First-principles data

Crystal	Space group	Case	Functional	Remark	Result	expt.
4H-carborundum	-	P = 2 GPa	DFT-PBEsol	-	lowest optical-branch frequency at the BZ center (negative for an imaginary mode) 188.5 cm⁻¹; direction-averaged optical dielectric constant 7.158	SiC (4-layer polytype, P63mc) at ambient pressure: electronic permittivity = 6.78 (along c, fit to measured refractive indices)
indium monoarsenide	No. 205	-	PBE0	doubtful: the k-mesh, or the interpolation on it, may be too coarse	calculated energy gap 0.68 eV	InAs (cubic, F-43m): band gap = 0.36 eV (300 K)